[DFT-PBEsol] CoZnO2 (P3m1), spins alternating (0001) planes: net moment = 0.00 μB/atom
[DFT-PBEsol] NbAsO5 (P4/nmm), on the lattice of NbPO5 (remark: without LO-TO splitting): top optical phonon = 1074 cm-1
[DFT-PBEsol] Ni2GeSi (Pmc21), +3% biaxial strain in the (001) plane: density of states at the Fermi level = 0.326 states/eV per atom, energy relative to the unstrained cell = 17.14 meV/atom, mean in-plane stress, positive in tension = 6.706 GPa
[DFT-PBE] Ti2PN (P4/mmm), at 12 GPa: volume = 11.9 Å³/atom
[DFT (r2SCAN)] Nb3GeO8 (P4/mmm): energy of formation = -2.31 eV/atom
[DFT (LDA)] TiO2-II (Pbcn): lattice constant a = 4.505 Å, lattice constant b = 5.446 Å, lattice constant c = 4.853 Å, density = 4.455 g/cm³, mean distance to the nearest neighbour = 1.863 Å, shortest distance from O to its first shell of neighbours = 1.863 Å; vs experimental value: a = 4.531, b = 5.501, c = 4.906 Å (powder, on the paper's own axes), density 4350 kg/m³ (α-PbO2 type, orthorhombic, theoretical (X-ray) density)
[HSE06@PBE] zincblende AlP (F-43m): theoretical band gap = 2.31 eV; vs experimental value: band gap 2.52 eV
[WC] Cd2BaPAs (P4mm): hole mass (harmonic mean over directions) = 0.331 m_e
[DFT-PBEsol] InYF6 (P4/mmm), +1.5% biaxial strain in the (110) plane, other dimensions held: mean electron mass = 0.57 m_e
[DFT-PBE] 2H-NbLiS2, at 8 GPa: change in volume = -7.914 %
[WC] Zn2BeS2Se (P3m1): theoretical band gap = 1.82 eV
[DFT-PBEsol] Bi2GaIn (P3m1): volume = 34.8 Å³/atom
[PET-OMAD-S (machine-learned potential)] BScN2 (P-4m2) (remark: doubtful: the cell is unstable against strain in DFT): elastic constant C11 = 327.3 GPa, elastic constant C12 = 87.50 GPa, elastic constant C13 = 141.7 GPa, elastic constant C33 = 408.4 GPa, elastic constant C44 = -250.9 GPa
[MACE-MPA-0 (machine-learned potential)] Ru3LaSi2 (P6/mmm): lowest optical phonon at the zone centre (negative if imaginary) = 63.08 cm⁻¹
[revPBE] ZrCo2Si6 (P-3m1): density of states within about 0.2 eV of the Fermi level = 0.310 states/eV per atom
[DFT (r2SCAN)] Zn6SeS2Te3 (P31m): volume = 24.5 Å³/atom
[DFT (r2SCAN)] WVN2 (Pmm2), -2.4% uniaxial strain along [001]: volume = 9.3 Å³/atom
[PET-OMat-S (machine-learned potential)] W3MoSi8 (P2/m), +2.4% uniaxial strain along [001], other dimensions held: energy relative to the unstrained cell = 9.831 meV/atom, uniaxial stress, positive in tension = 9.394 GPa
[rev-vdW-DF2] alpha-SnSe (Pnma), +2.25% uniaxial strain along [010] (remark: doubtful): mean electron mass = 0.15 m_e
[DFT (LDA)] RuAlLa2Se6 (P4/mmm): energy of formation = -0.92 eV/atom
[DFT-PBEsol] SiC (P-6m2): mean electron mass = 0.39 m_e; vs experimental value: SiC (phase not stated): electron mass 0.6 m_e (mean value)
[PET-OMat-S (machine-learned potential)] Co12W2TaTi (Amm2): bulk modulus = 224 GPa
[DFT-PBE] SnCdSi2O7 (C2) (remark: without LO-TO splitting): top optical phonon = 1022 cm-1
[hybrid DFT (HSE06)] LuYO3 (P3m1): theoretical smallest direct gap = 6.098 eV
[DFT (LDA)] TaGeC2 (P3m1), P3m1 order with 25% unlike pairs: volume = 12.7 Å³/atom
[DFT-PBEsol] Ag3LiNi2H4 (Amm2): energy of formation = 0.05 eV/atom
[DFT (LDA)] HfSSe (P3m1), +6.75% shear strain between [1-100] and [0001]: energy relative to the unstrained cell = 4.853 meV/atom, shear stress = 1.093 GPa
[DFT (LDA)] AlInN2 (P3m1), on the lattice of InGaN2 (remark: without LO-TO splitting): top optical phonon = 688 cm-1
[SCAN] Sn2HfPb3O9 (Cmmm), on the lattice of Pb3HfTi2O9 (remark: doubtful): hole mass (harmonic mean over directions) = 0.546 m_e
[DFT (r2SCAN)] Sc2YN3 (I4/mmm), +0.8% biaxial strain in the (001) plane: volume = 12.8 Å³/atom
[PBE+D4] Ga3Al5N8 (P-4), -1.2% biaxial strain in the (100) plane: volume = 10.7 Å³/atom
[DFT (LDA)] Al2SnCuS5 (P3m1), at 4 GPa: density of states within about 0.2 eV of the Fermi level = 0.325 states/eV per atom